Calculated properties

Within r2SCAN+U, BaFe4O7 in C2/c is found to have a volume of 15.7 Å³ per atom. In the lab, BaFe4O7 (P63/m) shows a volume of 13.27 Å³/atom (diffraction).

tetragonal yttrium scandium zirconium phosphide Y<sub>2</sub>Sc<sub>2</sub>ZrP<sub>3</sub> in P4/nmm was studied in r2SCAN+rVV10, where its density equals 4.22 g/cm³, its energy above competing phases equals 110 meV/atom, its cohesive energy equals 5.51 eV/atom and its states at Fermi level equals 0.31 per eV per atom.